Calculations on SnO2 (tin(IV) oxide) (I41/amd, No. 141) with PBEsol+D3(BJ) yield a calculated band gap of 1.41 eV. As measured, SnO2 (P42/mnm) has a band gap of 3.6 eV (300 K, optical).
With LDA (VWN), we obtain for a (001) film of Tm (thulium) (~8 Å thick, outermost Tm replaced by Zr) (remark: doubtful: the run may have ended in a false, metastable or unconverged electronic or spin state) a density of states within about 0.2 eV of the Fermi level of 3.801 states/eV per atom and a largest spin moment on one atom of 0.000 μB.